With DFT (r2SCAN), we obtain for Y3Sc4N7 (space group R-3m) (R-3m order with 14% unlike pairs) an E_form of -2.04 eV/atom. With SevenNet-l3i5 (machine-learned potential), we obtain for BaCO3 (space group C2/m) an E_form of -2.27 eV/atom. Experiment gives BaCO3 (witherite, Pnma) a formation enthalpy of -1219 kJ/mol (298 K). Calculations on MgZnO2 (space group P3m1) with DFT-PBE yield an E_form of -2.04 eV/atom. Calculations on L12 Fe3Pd with PET-OMat-S (machine-learned potential) yield an E_form of 0.07 eV/atom. Calculations on Co2FeAl (space group Fm-3m) with revPBE yield an E_form of -0.35 eV/atom. As measured, Co2FeAl (alloy, Pm-3m) has a formation enthalpy of -90 kJ/mol (298 K, high-temperature direct synthesis calorimetry). Calculations on orthorhombic KNbO3 (started as Amm2) with WC (remark: doubtful: it includes the strain energy of another functional's geometry) yield an E_form of -2.61 eV/atom. When it is measured, the formation enthalpy is -1336 kJ/mol (orthorhombic perovskite, powder, 298 K, oxide melt solution calorimetry with thermochemical cycle). Calculations on Ta5CrN6 (space group P-31m) with DFT (LDA) (remark: doubtful: it includes the strain energy of another functional's geometry) yield an E_form of -1.50 eV/atom. Calculations on TaNb5C5 (space group Cm) with SCAN (remark: doubtful: it includes the strain energy of another functional's geometry) yield an E_form of -0.71 eV/atom. Calculations on AuGaSeTe (space group P3m1) with DFT-PBEsol yield an E_form of -0.15 eV/atom. With MACE-MPA-0 (machine-learned potential), we obtain for Mn2Fe4CdPb (space group R-3m) an E_form of 0.43 eV/atom. With MACE-MPA-0 (machine-learned potential), we obtain for Lu2GaAlO6 (space group C2/m) an E_form of -3.09 eV/atom. With DFT-PBE, we obtain for AuAg2Sb2 (space group Aea2) (remark: doubtful: it includes the strain energy of another functional's geometry) an E_form of 0.19 eV/atom. Calculations on AuGa3 (space group Amm2) with DFT-PBEsol yield an E_form of -0.09 eV/atom. Calculations on CO2 (space group P3121) with DFT-PBE (remark: doubtful: it includes the strain energy of another functional's geometry) yield an E_form of -0.82 eV/atom. With r2SCAN+rVV10, we obtain for HfZr3S8 (space group P-4m2) an E_form of -1.64 eV/atom. With AM05, we obtain for Hf3ZrN2 (space group Amm2) an E_form of -1.46 eV/atom. With DFT (LDA), we obtain for Re2SSeTe2 (space group P3m1) (remark: doubtful: it includes the strain energy of another functional's geometry) an E_form of -0.01 eV/atom. With rVV10, we obtain for W7Mo (space group P-4m2) an E_form of 0.09 eV/atom. With DFT-PBEsol, we obtain for LiNbSe3 (space group C2/c) an E_form of -0.75 eV/atom. Calculations on B3NAsSb (space group P3m1) with PET-OMat-S (machine-learned potential) yield an E_form of 0.50 eV/atom. With DFT (r2SCAN), we obtain for In2AlP2As (space group P3m1) an E_form of -0.46 eV/atom. Calculations on FeTaO4 (space group Cmmm) with DFT (r2SCAN) (remark: not the ground state) yield an E_form of -2.48 eV/atom. With DFT-PBEsol, we obtain for Pd3Bi2S2 (space group R-3m) an E_form of -0.34 eV/atom. Calculations on Cu6InBi (space group Pmm2) with PET-OMat-S (machine-learned potential) yield an E_form of 0.10 eV/atom. With DFT-PBEsol, we obtain for Ge7S2Se5 (space group R-3m) an E_form of -0.29 eV/atom. With MACE-MPA-0 (machine-learned potential), we obtain for Sn3Se2 (space group P21/m) (remark: doubtful: it relaxed to a cell whose proportions differ from the given one's by over 8%) an E_form of -0.21 eV/atom. With PET-MAD-S 1.6 (machine-learned potential), we obtain for ZrRuSi2 (space group Pmc21) an E_form of -0.57 eV/atom. Calculations on cubic spinel Zn2SiO4 with AM05 (remark: doubtful: it includes the strain energy of another functional's geometry) yield an E_form of -1.89 eV/atom. When Zn2SiO4 (R-3) is measured, the formation enthalpy is -2.4233 eV/atom (298 K). With PET-OMAD-S (machine-learned potential), we obtain for B2NP (space group P3m1) an E_form of -0.35 eV/atom. With DFT (LDA), we obtain for SiGe (space group I-4m2) an E_form of 0.30 eV/atom. Calculations on GaAlB2N4 (space group P3m1) with rev-vdW-DF2 yield an E_form of -0.30 eV/atom. With DFT (r2SCAN), we obtain for Sr2TaSnO6 (space group P4/mmm) an E_form of -2.76 eV/atom.